Computed values

According to DFT-PBEsol, the hexagonal CaSb(10-10) surface (P6_3/mmc) (thickness t = 16.4 Å) (remark: doubtful) has a work function of 3.0 eV.
At the DFT-HSE06 level, a neutral C vacancy in TiTa2AlC2 (P63/mmc) (48-atom cell, from the pure elements) (remark: doubtful: it includes the strain energy of another functional's geometry) shows a defect formation energy of 2.0 eV.
According to DFT-HSE06, silver substituting for cadmium (Ag_Cd) in tetragonal CdHg2MgSe4 (I-42m) (1 out of 4) has a calculated widest gap near the Fermi level of 0.989 eV and a calculated gap between filled and empty levels of 0.000 eV.
At the DFT-r2SCAN level, a neutral H interstitial in Mn2FeGa (P4/mmm) (32-atom cell, from the pure elements) (remark: doubtful: it relaxed to a cell whose proportions differ from the given one's by over 8%) shows a defect formation energy of -0.3 eV.
According to DFT (LDA), a 2D sheet of monoclinic S8SnTaW2 (Cm) (layer count 2) has a calculated band gap of 0.0 eV.
At the MS0 level, antimony substituting for arsenic (Sb_As) in hexagonal AsAuC2Ta4 (P-6m2) (1 out of 4) shows a density of states within about 0.4 eV of the Fermi level of 0.347 states/eV per atom.
According to mBEEF, the (110) surface of Ag2In2GeO6 (C2/m) (9.4 Å film) has an electron affinity of 4.2 eV.
In experiments on BNi2 (I4/mcm), the bulk modulus is 236.8 GPa (powder, high-pressure X-ray diffraction). According to PET-OMat-S (machine-learned potential), orthorhombic BNi2 (Pnma) has a bulk modulus of 252 GPa.
At the DFT-r2SCAN level, lithium substituting for palladium (Li_Pd) (site 1 of 5) in orthorhombic Ag5Pd7 (Pmm2) (1 out of 21) shows a substitution energy of -0.8 eV.
According to DFT-HSE06, the (11-20) surface of Co2PdNi (P-6m2) (6.4 Å film) (remark: doubtful: the cells may be in different spin or electronic states, so their differences needn't come from the stated change) has a net moment of 1.3 μB per atom.
According to r2SCAN+SOC, the rhombohedral AgAu6Sn8(11-20) surface (R-3) (thickness t = 8.1 Å) (remark: doubtful: it includes the strain energy of another functional's geometry) has a surface energy of 0.6 J/m².
At the DFT-PBEsol level, the trigonal CuMgP2Y(11-20) surface (P3m1) (thickness t = 4.0 Å) shows an ionization potential of 4.1 eV.
At the PET-OMat-S (machine-learned potential) level, monoclinic CuFe2Ni2Ru (C2) shows a bulk modulus of 143 GPa.
According to PET-OMAD-S (machine-learned potential), Mg5Se3STe (Cm) has an energy of formation of -1.2 eV per atom.
According to r2SCAN+rVV10, the (010) surface of NiAu5Cu6 (Cmmm) (11.7 Å film) (remark: doubtful: it includes the strain energy of another functional's geometry) has a surface energy of 1.6 J/m².
According to PET-OMat-S (machine-learned potential), orthorhombic C2NbSi (Pmn2_1) has a bulk modulus of 191 GPa.